Computed values

pseudowollastonite-type O<sub>3</sub>SiSr (1 0 -1)
functional: r²SCAN+rVV10
ionization potential: 6.52 eV

GaCu<sub>2</sub>BS<sub>4</sub> (I-4, no. 82), gap: HSE06, wavelength: 589, thickness: 500
functional: r²SCAN with independent particles and HSE06's gap
polarization anisotropy of the absorption onset: 0.13 eV
absorption coefficient at 589 nm: 0.00 per μm
maximum theoretical power conversion efficiency (PCE) of a solar absorber layer 500 nm thick: 2.9 %
IPA optical dielectric constant: 6.83
Abbe number: 12.7

In4Se3 (Pnnm), (120) surface
functional: DFT-PBEsol
γ<sub>surf</sub>: 0.37 J/m2

Bi<sub>4</sub>La<sub>2</sub>O<sub>9</sub> (C2)
functional: r²SCAN+rVV10
magnetization M: 0.00 Bohr magnetons per atom

CdClHO (P-3m1)
functional: r²SCAN+D4
bulk modulus B<sub>0</sub>: 30 GPa

Sr3PtZn3 (C2/m)
functional: r²SCAN, from the optical spectrum
Drude plasma frequency: 3.04 eV

Al<sub>2</sub>Co (Fd-3m)
functional: phonons alone in r²SCAN, at 300 K
electron mean free path at 300 K: 5.4 nm
resistivity due to electron-phonon scattering at 300 K: 28.22 μΩ cm

LaNi2Al3 (P6/mmm)
functional: DFT-r2SCAN
average volume per atom: 16.8 A^3/atom
measured: LaNi2Al3 (Cmcm): volume = 17.06 Å³/atom (diffraction)

Y4AsTe3 (Cmmm)
functional: isotropic Eliashberg theory in r²SCAN
superconducting critical temperature T<sub>c</sub> from the isotropic Eliashberg equations: 0.0 K

C<sub>2</sub>Hf<sub>2</sub>Ti (1 0 1) (C2/m)
functional: DFT-r2SCAN
γ<sub>surf</sub>: 2.08 J/m2

Cd(C6H6PO2)Cl·H2O (C2/c)
functional: r²SCAN+rVV10
bulk modulus B<sub>0</sub>: 25 GPa

K3GaS3 (P21/c)
functional: DFT-r2SCAN
remark: without LO-TO splitting
highest Γ-point phonon frequency: 366 cm⁻¹

monoclinic Lu<sub>2</sub>O<sub>3</sub>
functional: harmonic phonons in HSE06 (as a correction to r²SCAN's)
first moment of the normalized HSE06 phonon DOS: 306 cm⁻¹
HSE06 zero-point energy: 56.9 meV atom⁻¹
wavenumber of the softest cell-doubling phonon with the HSE06 hybrid functional (negative when imaginary): 39 cm⁻¹
phonon ω<sub>max</sub> (HSE06): 648 cm⁻¹
rms vibrational amplitude of oxygen along a single axis at 0 K with the HSE06 hybrid functional: 0.0547 Å
HSE06-calculated mean force constant of the oxygen sublattice: 179 N/m

N<sub>3</sub>Ti<sub>4</sub>Zn (Cmcm)
functional: DFT-r2SCAN
shear modulus: 140 GPa
modulus of elasticity: 343 GPa

GaPaZn (P6<sub>3</sub>/mmc)
functional: DFT-r2SCAN
remark: the magnetic order is undecided
magnetization M: 0.00 Bohr magnetons per atom

I<sub>2</sub>PtTe (0 0 1) (P2<sub>1</sub>/m)
functional: r²SCAN+rVV10
γ<sub>surf</sub>: 0.17 J/m2